First-principles data

HSE06 run on Cu2SrO4 (I41/a) finished: calculated direct band gap = 2.251 eV
HSE03 run on K5AuCl4 (C2/m) finished: calculated direct band gap = 3.749 eV
HSE06 run on CuCsF6 (R-3), +1% biaxial strain in the (10-10) plane finished: calculated direct band gap = 2.952 eV, strain energy = 0.243 meV/atom, mean in-plane stress (negative in compression) = 0.237 GPa
HSE06 run on Ti4Sn3SrO12 (Amm2), at 16 GPa finished: calculated direct band gap = 1.782 eV
AM05 run on WMgN2 (P63/mmc) finished: calculated direct band gap = 1.728 eV
B1WC run on TiLuNO2 (Imma) finished: calculated direct band gap = 1.340 eV, median optical transition energy = 6.196 eV
HSE06 run on Mg5Be2Se3Te4 (R3m) finished: calculated direct band gap = 2.549 eV
GW (G0W0@r2SCAN) run on GeIBr2 (C2/m), at 3 GPa finished: calculated direct band gap = 4.213 eV
HSE06 run on CaSnO3 (I4/mcm) finished: calculated direct band gap = 4.058 eV
HSE06 run on wurtzite InP (P63mc) finished: calculated direct band gap = 1.278 eV; vs lab value: InP (P63mc): band gap 1.42 eV (nanostructure, 300 K, photoluminescence)
HSE06 run on SeS2 (P-3m1) finished: calculated direct band gap = 1.212 eV
DD-RSH-CAM run on Kr (P63/mmc) finished: calculated direct band gap = 12.55 eV; vs lab value: Kr (solid, Fm-3m): band gap 11.62 eV (4.2 K, exciton absorption series limit)